A two-dimensional (2D) nanosheet of NbWS₄ was studied in r²SCAN+SOC, where its density of states within about 0.2 eV of the Fermi energy equals 0.391 states/eV per atom.
Within r²SCAN, YLuO₃ (No. 164) (+1% equibiaxial strain in (0001)) is found to have a theoretical min. direct gap of 5.136 eV.
Within HSEsol, orthorhombic perovskite BaTiO₃ is found to have a theoretical band gap of 3.68 eV. In the lab, BaTiO3 (P4mm) shows a band gap of 3.2 eV (undoped).
Within PBE0@PBE, Tl₂SiF₆ (No. 225) is found to have a theoretical band gap of 6.75 eV.
BaCdFeH₆ (No. 216) was studied in GW (G0W0@PBE), where its theoretical band gap equals 1.85 eV.
Within GGA-PBE, LaNbO₄ (No. 115) is found to have an E_f of -2.79 eV per atom.
Within GGA-PBE, Ba₂TiMoO₆ (No. 123) (-3.6% uniaxial deformation along [110]) is found to have a density of states within about 0.2 eV of the Fermi energy of 0.228 states/eV per atom, an elastic strain energy of 14.89 meV/atom and a longitudinal stress in uniaxial tension (+) or compression (−) of -10.13 GPa.
Within AM05, α-CsPbI₃ is found to have a theoretical min. direct gap of 1.243 eV.
Within DFT-LDA, Pb₄C₃Ge (No. 215) is found to have an E_f of 1.34 eV per atom.
B₃N₂Sb (No. 194) was studied in HSE, where its theoretical band gap equals 0.32 eV.
Mn (No. 229) was studied in GGA-PBE, where its elastic constant C44 equals 124.0 GPa and its Poisson's ratio from the Hill-averaged bulk and shear moduli equals 0.398. In experiments on Mn (I-43m), the Poisson's ratio is 0.24 (polycrystal, derived from measured elastic moduli).
Within GGA-PBE, LaScN₂ (No. 123) is found to have a mean atomic volume of 15.5 Å³/atom.
AlBNP (No. 156) (pressurized to 5 GPa) was studied in DFT-LDA, where its theoretical min. direct gap equals 1.392 eV.
In2PAs (Pmn21) (-0.5% uniaxial strain along [100]) was studied in GFN1-xTB (tight binding), where its mean atomic volume equals 27.2 Å³/atom.
NbBi2O6 (Pbca) (at 5 GPa) was studied in GGA-PBEsol, where its mean atomic volume equals 12.6 Å³/atom. As measured, NbBi2O6 (Pbca) at ambient pressure has a volume of 13.63 Å³/atom (295 K, diffraction).
Within PET-OMat-S (machine-learned potential), FePtPd₂Ni₄ (No. 25) (+1% equibiaxial strain in (010)) is found to have a mean atomic volume of 12.9 Å³/atom.
Within GGA-PBE, a sheet of Al4Te2SeS (remark: doubtful) is found to have an electron affinity χ of 3.80 eV.
Within GGA-PBE, SiO₂ (No. 154) (pressurized to 9 GPa) is found to have a unit-cell parameter a of 4.696 Å, a unit-cell parameter c of 5.280 Å, a mass density of 2.968 g/cm³ and a ⟨d_NN⟩ of 1.616 Å. In the lab, SiO2 (α quartz, P3121) at ambient pressure shows a = 4.9, c = 5.39 Å (298 K). In the lab, SiO2 (β-quartz (low-temperature, trigonal), P3121) at ambient pressure shows a density of 2.65 g/cm³ (298 K).
Hf₂CoNi₃Si₄ (No. 21) was studied in MACE-MPA-0 (machine-learned potential), where its mean atomic volume equals 13.6 Å³/atom.
Within GGA-PBEsol, ordered ZnSe₀.₅Te₀.₅ (No. 160) (-1% equibiaxial strain in (0001)) is found to have a mean atomic volume of 24.7 Å³/atom.
Within r²SCAN+rVV10, W3MoO8 (P-6m2) is found to have a mean atomic volume of 11.3 Å³/atom.
PtNi (No. 164) was studied in GGA-PBE (remark: doubtful: it includes the strain energy of another functional's geometry), where its E_f equals 0.06 eV per atom. In the lab, PtNi (P4/mmm) shows a formation enthalpy of -19 kJ/mol (298 K, calorimetry).
HfTi₂SiO₈ (No. 6) (+1.5% uniaxial deformation along [010]) was studied in GGA-PBEsol, where its hole conductivity effective mass (directional harmonic mean) equals 1.762 m_0, its elastic strain energy equals 2.602 meV/atom and its longitudinal stress in uniaxial tension (+) or compression (−) equals 5.391 GPa.
A sheet of WS2 (+3.2% uniaxial strain in its plane, at right angles to a shortest lattice vector, other dimensions held) was studied in PET-OMat-S (machine-learned potential) (remark: without LO-TO splitting), where its top zone-centre optical mode equals 419 cm⁻¹.
Mn4Ir3RhSi4 (Pm) (-1.6% uniaxial strain along [010]) was studied in GGA-PBE, where its longest Ir–X distance (X = first-shell neighbor) equals 2.446 Å and its mean strain normal to the load axis equals 0.618 %.
ordered Ge₀.₂₅Si₀.₇₅O₂ (No. 5) (+1.6% equibiaxial strain in (001)) was studied in HSE, where its theoretical min. direct gap equals 6.896 eV.
Within GGA-PBEsol, InAlSb2 (Cm) (+1% uniaxial strain along [001]) is found to have a hole conductivity effective mass (directional harmonic mean) of 0.088 m_0, an elastic strain energy of 0.542 meV/atom and a longitudinal stress in uniaxial tension (+) or compression (−) of 0.550 GPa.
Within HSE06@PBE, InGaO3 (R32) (+3% shear strain between [0001] and [1-100]) (remark: doubtful: the step to a band edge, which was taken from another method's bands, may not hold here) is found to have a theoretical band gap of 2.92 eV. Measurements on unstrained InGaO3 (β-Ga2O3 type, C2/m) find a band gap of 3.3 eV (approximate).
Within PET-OMat-S (machine-learned potential), RuNi (No. 166) (under biaxial strain of +1.6% in the (0001) plane, other dimensions fixed) is found to have an elastic strain energy of 11.17 meV/atom and an average in-plane stress (tensile positive) of 8.616 GPa.
Within PBE+D3(BJ), TiZr₂TaSe₈ (No. 12) (-1.5% equibiaxial strain in (100)) (remark: doubtful: the average over energy may be far from the value at the Fermi level itself, and can even change the other way) is found to have a density of states within about 0.4 eV of the Fermi energy of 0.356 states/eV per atom.
LiBiTi2O6 (Pmm2) was studied in GGA-PBE, where its elastic Debye temperature θ_D equals 322.9 K.
Within rigid-ion Morse (force field), cubic SrZrO₃ (No. 221) is found to have a mean atomic volume of 14.4 Å³/atom. Measurements on SrZrO3 (Pnma) find a volume of 13.79 Å³/atom (diffraction).